First-principles data

| Compound | Space group | Case | Method | Remark | Result | observed |
|---|---|---|---|---|---|---|
| K2Tl2Al3F13 | P21/m | - | r2SCAN+rVV10 | - | ρ_calc 4.59 g/cm3; energy above the lowest-energy combination of other phases 21 meV atom⁻¹; cohesive energy E_c 4.85 eV per atom | - |
| Co7Al | Im-3m | - | r2SCAN | - | volume per atom 11.2 Å³/atom | - |
| monoclinic WCl4 (tungsten(IV) chloride) | C2/m, monoclinic | - | HSEsol | - | magnetization M 0.00 Bohr magnetons per atom | - |
| Ba2CoTi2O7 | P-421m | - | r2SCAN+U | the magnetic order is undecided | magnetization M 0.00 Bohr magnetons per atom | - |
| tetragonal Tl2ZnGeTe4 | I-42m, tetragonal | - | r2SCAN+rVV10 | - | volume per atom 30.4 Å³/atom | - |
| monoclinic Y(OH)3 (yttrium(III) hydroxide) | P2_1, monoclinic | - | r2SCAN | - | ρ_calc 3.80 g/cm3; energy above the lowest-energy combination of other phases 29 meV atom⁻¹; cohesive energy E_c 4.88 eV per atom | Y(OH)3 (P63/m): density = 3.9 g/cm³ |
| orthorhombic SrZnOS (strontium zinc oxysulfide) | I2_12_12_1, orthorhombic | - | r2SCANh | - | calculated band gap E_g 3.50 eV | - |
| triclinic CuFeF5 | P-1, triclinic | - | HSE06 | - | calculated band gap E_g 4.55 eV | - |
| beta-lithium metaaluminate | - | - | HSE06 | - | volume per atom 10.1 Å³/atom | LiAlO2 (P41212): volume = 10.43 Å³/atom (345 K, diffraction) |
| monoclinic UCI | C2/m, monoclinic | - | r2SCAN+rVV10 | - | calculated band gap E_g 0.00 eV | - |
| (114) tetragonal LaIr2B2C surface | I4/mmm, tetragonal | - | r2SCAN | - | specific surface energy 1.87 J m⁻² | - |
| perovskite potassium magnesium trifluoride | - | start: r²SCAN | G₀W₀@r2SCAN | - | lowest direct E_g^QP (G0W0 from r2SCAN) 12.75 eV; offset of the smallest direct gap above the band gap in G0W0 starting from r2SCAN 0.33 eV | - |
| RbLiBeF4 | P3 | - | r2SCAN | - | magnetization M 0.00 Bohr magnetons per atom | - |
| alpha-thorium(IV) chloride | - | - | HSE06 | - | calculated band gap E_g 5.40 eV | - |
| trigonal HgTlSi7As | P3m1, trigonal | - | r2SCAN+rVV10 | - | bulk elastic modulus 45 GPa | - |
| monoclinic MgSn2F6 | P2_1/c, monoclinic | - | r2SCAN | - | volume per atom 17.4 Å³/atom | - |